Simulation summary

r²SCAN+U run on Tl2Cr3O12 (C2/c) finished: bulk modulus = 62 GPa
DFT (r2SCAN) run on FePd3 (P-3m1) finished: bulk modulus = 179 GPa [observed: FePd3 (atomically ordered cubic (Cu3Au type), Pm-3m): bulk modulus 183 GPa (high-pressure powder neutron diffraction)]
DFT (r2SCAN) run on Pd2Te3 (R-3) finished: bulk modulus = 58 GPa
DFT (r2SCAN) run on Sr8Hf3Ge5O24 (Pm-3m) finished: bulk modulus = 188 GPa
DFT (r2SCAN) run on YZrOs4 (P63mc) finished: bulk modulus = 250 GPa
DFT (r2SCAN) run on Sc3Co11B4 (P6/mmm) finished: bulk modulus = 196 GPa
DFT (r2SCAN) run on BaCoGa6 (P4/mmm) finished: bulk modulus = 67 GPa
r²SCAN+rVV10 run on AgBe2Au3O8 (P21/m) finished: bulk modulus = 137 GPa
DFT (r2SCAN) run on Si15C17 (P-42m) finished: bulk modulus = 233 GPa
DFT (r2SCAN) run on NiCoRh4O8 (F-43m) finished: bulk modulus = 202 GPa
DFT (r2SCAN) run on Hf3Co2Si3 (Cmcm) finished: bulk modulus = 178 GPa
r²SCAN+rVV10 run on SrMg2N2 (P-3m1) finished: bulk modulus = 104 GPa
DFT (r2SCAN) run on ScInAl2O6 (P-3m1) finished: bulk modulus = 209 GPa
DFT (r2SCAN) run on SbB5As4O20 (I-4) finished: bulk modulus = 54 GPa
DFT (r2SCAN) run on La12BiMg3Al5Se27 (P1) finished: bulk modulus = 48 GPa
DFT (r2SCAN) run on MoGeSi (Pnma) finished: bulk modulus = 197 GPa
r²SCAN+U run on PbCu4Co6Mn2O16 (C2/m) finished: bulk modulus = 124 GPa
DFT (r2SCAN) run on Au2GeP3 (P2/c) finished: bulk modulus = 89 GPa
r²SCAN+rVV10 run on Pt2SnBi (P-6m2) finished: bulk modulus = 135 GPa
DFT (r2SCAN) run on Sr2Pt2Al (C2/c) finished: bulk modulus = 71 GPa
r²SCAN+rVV10 run on PbTi2O6 (Pbcn) finished: bulk modulus = 191 GPa
DFT (r2SCAN) run on Ti4Ag2SiC2 (P63/mmc) finished: bulk modulus = 140 GPa
DFT (r2SCAN) run on Rb3Ta2As4O12I (R-3) finished: bulk modulus = 25 GPa
r²SCAN+rVV10 run on LaAgOS (lanthanum silver oxysulfide) (P4/nmm) finished: bulk modulus = 84 GPa
DFT (r2SCAN) run on AgCr2Se4 (R-3m) finished: bulk modulus = 51 GPa
DFT (r2SCAN) run on B2S3 (Cc) finished: bulk modulus = 86 GPa
DFT (r2SCAN) run on La3Si6N11 (P4bm) finished: bulk modulus = 163 GPa
DFT (r2SCAN) run on Mg15Ti16RuO48 (R3) finished: bulk modulus = 182 GPa
DFT (r2SCAN) run on CoNi3Ge4 (Pm) finished: bulk modulus = 157 GPa
DFT (r2SCAN) run on NbV2O6 (P21) finished: bulk modulus = 228 GPa
DFT (r2SCAN) run on CsRh3PtGe3 (Cmmm) finished: bulk modulus = 56 GPa
DFT (r2SCAN) run on Au5Al6O12 (P-62m) finished: bulk modulus = 174 GPa